Q: What does DFT (PBEsol) give for HfO8Ti3 in Pm, No. 6 (+1% biaxial strain in the (001) plane)?
A: The longest Hf bond length in the first coordination shell is 2.101 angstrom and the out-of-plane strain normal to (001) is -1.288 %.

Q: What does PBE0 give for Sc2AlN3 in P-3m1 (P-3m1 order with 17% unlike pairs) (remark: doubtful: it includes the strain energy of another functional's geometry)?
A: The relative energy vs. the P-3m1 ordering with 33% heteroatomic pairs is 7.032 meV per atom.

Q: What does DFT (PBE) give for CoHf2 in Fm-3m, No. 225?
A: The volume per atom is 19.6 Å^3/atom.

Q: What does DFT (PBEsol) give for In2PSb in P3m1, No. 156 (-1.2% biaxial strain in the (10-10) plane)?
A: The volume per atom is 29.2 Å^3/atom.

Q: What does DFT (PBE) give for GeLi8O6 in R-3, No. 148 (remark: doubtful)?
A: The directionally averaged hole effective mass (harmonic mean) is 1.371 m_e.

Task: estimate the DFT (r2SCAN) result for HfSi5N8 in I-4.
Answer: theoretical energy band gap 3.88 eV

Q: What does DFT (PBEsol) give for Al2AsP in P3m1, No. 156?
A: The volume per atom is 21.6 Å^3/atom.

Task: estimate the GFN1-xTB (tight binding) result for C5GeSi4 in R3m, No. 160.
Answer: directionally averaged hole effective mass (harmonic mean) 0.683 m_e

Task: estimate the DFT-LDA result for Al2BP3 in P3m1.
Answer: formation enthalpy -0.33 eV/atom

Task: estimate the DFT (PBEsol) result for InVO4 in I41/a (-0.75% uniaxial strain along [110]) (remark: doubtful).
Answer: directionally averaged hole effective mass (harmonic mean) 1.877 m_e

Q: What does PET-OMat-S (machine-learned potential) give for BiInMn3Ti3 in Amm2, No. 38?
A: The bulk modulus B is 73 GPa.

Task: estimate the PET-OMAD-S (machine-learned potential) result for BaCaMoO8W in I-4, No. 82.
Answer: volume per atom 14.7 Å^3/atom

Task: estimate the PET-MAD-S 1.6+D3(BJ) (machine-learned potential) result for In2AsSb in P-4m2.
Answer: formation enthalpy -0.26 eV/atom

Task: estimate the DFT (PBEsol) result for LiNaS4Y2 in P1, No. 1 (Cm order) (remark: doubtful: it relaxed to a cell whose proportions differ from the given one's by over 8%).
Answer: ΔE vs. C2/m order 22.41 meV per atom

Q: What does DFT (PBEsol) give for CuInO8W2 in P2, No. 3 (+1% uniaxial strain along [001]) (remark: doubtful)?
A: The directionally averaged hole effective mass (harmonic mean) is 2.696 m_e and the σ (uniaxial, tension positive) is 1.656 GPa.

Q: What does DFT (PBE) give for Ge5N8Si in Pm, No. 6 (at 20 GPa)?
A: The longest Ge bond length in the first coordination shell is 1.854 angstrom and the volumetric change is -9.927 %.

Task: estimate the hybrid DFT (HSE06) result for Ge2N3O4Sc3 in I-4m2, No. 119.
Answer: theoretical energy band gap 2.52 eV

Task: estimate the DFT (r2SCAN) result for AlC3Ta4 MAX phase.
Answer: volume per atom 12.8 Å^3/atom
Experimentally, it has a volume of 12.64 Å³/atom (293 K, diffraction).

Q: What does DFT (r2SCAN) give for Ta5NbN6 in Cm (+3% uniaxial strain along [100], other dimensions held)?
A: The strain energy is 16.83 meV per atom and the σ (uniaxial, tension positive) is 15.34 GPa.

Q: What does DFT (PBEsol) give for GaInN2 in P3m1, No. 156 (P3m1 order with 38% unlike pairs)?
A: The relative energy vs. the P3m1 ordering with 25% heteroatomic pairs is -0.226 meV per atom.

Q: What does DFT (PBEsol) give for willemite-II Si3N4 in I-43d (-4.5% biaxial strain in the (110) plane)?
A: The strain energy is 73.68 meV per atom and the avg. in-plane stress (+ = tension) is -28.74 GPa.

Task: estimate the DFT (PBEsol) result for HgMg5 in P2/m, No. 10.
Answer: density of states N(E) averaged over approximately E_F ± 0.4 eV 0.354 states/eV per atom

Q: What does rVV10 give for O2PbSn in P4mm, No. 99?
A: The unit-cell edge length a is 3.966 angstrom, the unit-cell parameter c is 4.977 angstrom, the calculated density is 7.593 g/cm3 and the mean NN distance is 2.281 angstrom.

Q: What does DFT (PBEsol) give for MoSi6W2 in C222, No. 21 (-1% biaxial strain in the (001) plane)?
A: The volume per atom is 13.1 Å^3/atom.

Task: estimate the DFT (r2SCAN) result for BaCaO6Ti2 in I-42m, No. 121 (+3.6% biaxial strain in the (100) plane).
Answer: strain energy 34.40 meV per atom and avg. in-plane stress (+ = tension) 11.94 GPa

Task: estimate the PBE+U result for NiCO3 in R-3c.
Answer: volume per atom 9.3 Å^3/atom
Experiment gives it a volume of 8.98 Å³/atom (diffraction).

Q: What does LAK give for C4Ta3V in P2_1/m, No. 11?
A: The density of states N(E) averaged over approximately E_F ± 0.4 eV is 0.351 states/eV per atom.

Task: estimate the DFT (PBEsol) result for AuTe2Tl in I-4m2, No. 119 (-1.5% biaxial strain in the (001) plane).
Answer: volume per atom 28.2 Å^3/atom

Q: What does DFT (r2SCAN) give for CdSc2Te4 in I-4 (-4.5% uniaxial strain along [001])?
A: The mean lateral strain ε_lat is 1.828 %.

Task: estimate the DFT (r2SCAN) result for Ca2ZrTiO6 in I4/m (remark: without LO-TO splitting).
Answer: maximum zone-center phonon frequency (no LO-TO splitting) 834 cm^-1

Task: estimate the DFT (PBE) result for CaMg2Sb2 in P-3m1 (+0.5% uniaxial strain along [11-20]).
Answer: mean lateral strain ε_lat -0.128 %

Q: What does hybrid DFT (HSE06) give for a nanosheet of MoSe2 (molybdenum diselenide)?
A: The EA is 3.84 eV.